{"compound": "CaCu2In", "space_group": "Fm-3m, no. 225", "method": "rSCAN", "calculated band gap [eV]": 0.00}
{"compound": "ZrPdNiGe", "space_group": "F-43m, no. 216", "method": "HSEsol", "remark": "without LO-TO splitting", "highest phonon wavenumber at q = 0 (without LO–TO splitting) [1/cm]": 198}
{"compound": "WGeSi", "space_group": "Fdd2", "method": "PET-OMAD-S (machine-learned potential)", "E_f [eV/atom]": -0.12}
{"compound": "MnAlPb", "space_group": "Pnma, no. 62", "method": "HSEsol", "maximum spin magnetic moment on a single atom [μB]": 4.207}
{"compound": "YSi2", "space_group": "P6/mmm", "system": "+3.6% uniaxial strain along [1-100]", "method": "SCAN+rVV10", "volume [A^3/atom]": 18.8, "measured": "unstrained YSi2 (P6/mmm): volume 17.71 Å³/atom (diffraction)"}
{"compound": "AgCuZnSiSe4", "space_group": "I-4, no. 82", "method": "PBEsol", "remark": "without LO-TO splitting", "highest phonon wavenumber at q = 0 (without LO–TO splitting) [1/cm]": 375}
{"compound": "Ta5W", "space_group": "P4/mmm", "method": "MS-PBEl", "volume [A^3/atom]": 17.4}
{"compound": "Ca3YLu2Ir6", "space_group": "Cmmm, no. 65", "method": "r2SCAN", "volume [A^3/atom]": 19.3}
{"compound": "TaPd6Al", "space_group": "P4/mmm, no. 123", "method": "PBEsol", "remark": "without LO-TO splitting", "highest phonon wavenumber at q = 0 (without LO–TO splitting) [1/cm]": 238}
{"compound": "Zr3S2Se4", "space_group": "P3m1, no. 156", "method": "r2SCAN+D3(BJ)", "me* [m0]": 0.56}
{"compound": "Mg3NbN3", "space_group": "Cmcm, no. 63", "method": "PBEsol", "volume [A^3/atom]": 13.0}
{"compound": "Cu", "method": "HSE12", "density of states N(E) averaged over approximately EF ± 0.2 eV [states/eV per atom]": 0.208, "mean Fermi speed [10⁵ m/s]": 15.59}